{"formula": "CdIn4As4S", "sg": "R3m, no. 160", "xc": "r2SCAN+rVV10", "bulk modulus [GPa]": 60}
{"formula": "Zr4SiCN4", "sg": "R3m", "xc": "r2SCAN meta-GGA", "bulk modulus [GPa]": 246}
{"formula": "Bi2SeS2", "sg": "R-3m", "xc": "r2SCAN+rVV10", "bulk modulus [GPa]": 35}
{"formula": "KCdAs", "sg": "P4/nmm", "xc": "r2SCAN meta-GGA", "bulk modulus [GPa]": 30}
{"formula": "Na2CrO4", "sg": "R-3, no. 148", "xc": "r2SCAN+U", "bulk modulus [GPa]": 28}
{"formula": "alpha-SnS", "sg": "Pnma, no. 62", "observed": "bulk modulus 36.6 GPa (synchrotron powder XRD under pressure)", "xc": "r2SCAN meta-GGA", "bulk modulus [GPa]": 25}
{"formula": "La4O4(O2)3", "sg": "C2/m, no. 12", "xc": "r2SCAN meta-GGA", "bulk modulus [GPa]": 41}
{"formula": "TlCuSc2SeS3", "sg": "P2/m", "xc": "r2SCAN+rVV10", "bulk modulus [GPa]": 65}
{"formula": "Hf2PN2", "sg": "P6_3/mmc, no. 194", "xc": "r2SCAN meta-GGA", "bulk modulus [GPa]": 166}
{"formula": "W2Te2SeS", "sg": "P2_1/c, no. 14", "xc": "r2SCAN+rVV10", "bulk modulus [GPa]": 46}
{"formula": "Gd8V7O24", "sg": "P-1, no. 2", "xc": "r2SCAN meta-GGA", "bulk modulus [GPa]": 168}
{"formula": "Li4CuGa2SbS8", "sg": "P-42m, no. 111", "xc": "r2SCAN+rVV10", "bulk modulus [GPa]": 51}
{"formula": "CsLiBa2La4NF15", "sg": "Cmmm, no. 65", "xc": "r2SCAN+rVV10", "bulk modulus [GPa]": 80}
{"formula": "Nd2O2(CO3)", "sg": "Cmcm, no. 63", "xc": "r2SCAN meta-GGA", "bulk modulus [GPa]": 128}
{"formula": "Mg2Zn2TeS3", "sg": "P-4m2, no. 115", "xc": "r2SCAN meta-GGA", "bulk modulus [GPa]": 60}
{"formula": "HfPbBi", "sg": "Fddd, no. 70", "xc": "r2SCAN meta-GGA", "bulk modulus [GPa]": 70}
{"formula": "CaFe4O7", "sg": "P-3, no. 147", "xc": "r2SCAN+U", "bulk modulus [GPa]": 160}
{"formula": "Mo26Sb", "sg": "Im-3m", "xc": "r2SCAN meta-GGA", "bulk modulus [GPa]": 264}
{"formula": "CsTa3O6", "sg": "R-3", "xc": "r2SCAN+rVV10", "bulk modulus [GPa]": 88}
{"formula": "SnSiI8", "sg": "P2_13, no. 198", "xc": "r2SCAN+rVV10", "bulk modulus [GPa]": 8}
{"formula": "Li3Ni2Al3O8", "sg": "C2/m, no. 12", "xc": "r2SCAN+U", "bulk modulus [GPa]": 176}
{"formula": "Sc6V24C25", "sg": "Cm, no. 8", "xc": "r2SCAN meta-GGA", "bulk modulus [GPa]": 221}
{"formula": "CoCdGe", "sg": "P4/nmm, no. 129", "xc": "r2SCAN meta-GGA", "bulk modulus [GPa]": 102}
{"formula": "Si9P4S12", "sg": "I-43m, no. 217", "xc": "r2SCAN meta-GGA", "bulk modulus [GPa]": 31}
{"formula": "La32CTe23", "sg": "I-4, no. 82", "xc": "r2SCAN meta-GGA", "bulk modulus [GPa]": 58}
{"formula": "MgSb2O6", "sg": "P-31m, no. 162", "xc": "r2SCAN meta-GGA", "bulk modulus [GPa]": 129}
{"formula": "MoOF4", "sg": "P2_1/c, no. 14", "xc": "r2SCAN+rVV10", "bulk modulus [GPa]": 17}
{"formula": "Ta3W", "sg": "Immm", "xc": "r2SCAN meta-GGA", "bulk modulus [GPa]": 227}
{"formula": "CaBePF", "sg": "R-3m", "xc": "r2SCAN meta-GGA", "bulk modulus [GPa]": 86}
{"formula": "Os3AlSi2", "sg": "P-3m1, no. 164", "xc": "r2SCAN meta-GGA", "bulk modulus [GPa]": 300}
{"formula": "SnGe4Si3", "sg": "P6_3mc, no. 186", "xc": "r2SCAN+rVV10", "bulk modulus [GPa]": 77}
{"formula": "CuAlTe2", "sg": "P-4m2, no. 115", "xc": "r2SCAN+rVV10", "bulk modulus [GPa]": 59}